Calculated properties

* Ca₃PbSe₄ (Pmmm): an estimate of Ce³⁺'s light (PBEsol ΔSCF and a learned potential's force constants, scaled to measurement) estimated photon energy of 5d → 4f emission from trivalent cerium 2.69 eV
* Sr₂MgGe₂O₇ (P-42₁m): an estimate of Ce³⁺'s light (PBEsol ΔSCF and a learned potential's force constants, scaled to measurement) estimated photon energy of 5d → 4f emission from trivalent cerium 3.27 eV
* monocalcium aluminate (P4₁22): an estimate of Ce³⁺'s light (PBEsol ΔSCF and a learned potential's force constants, scaled to measurement) estimated photon energy of 5d → 4f emission from trivalent cerium 2.33 eV
* LaAg(CO₃)₂ (Pmc2₁): an estimate of Ce³⁺'s light (PBEsol ΔSCF and a learned potential's force constants, scaled to measurement) (remark: in a strongly distorted host) estimated photon energy of 5d → 4f emission from trivalent cerium 3.35 eV
* lutetium metaphosphate (Cc): an estimate of Ce³⁺'s light (r2SCAN+U ΔSCF and a learned potential's force constants, scaled to measurement) estimated photon energy of 5d → 4f emission from trivalent cerium 4.02 eV
* Sr4Ta2O9 (P-3c1): an estimate of Ce³⁺'s light (PBEsol ΔSCF and a learned potential's force constants, scaled to measurement) estimated photon energy of 5d → 4f emission from trivalent cerium 2.55 eV
* Sr₄Zr₃O₁₀ (Pbca): an estimate of Ce³⁺'s light (r2SCAN+U ΔSCF and a learned potential's force constants, scaled to measurement) estimated photon energy of 5d → 4f emission from trivalent cerium 2.66 eV
* Ca₂MgO₃ (P-3m1): an estimate of Ce³⁺'s light (r2SCAN+U ΔSCF and a learned potential's force constants, scaled to measurement) estimated photon energy of 5d → 4f emission from trivalent cerium 2.14 eV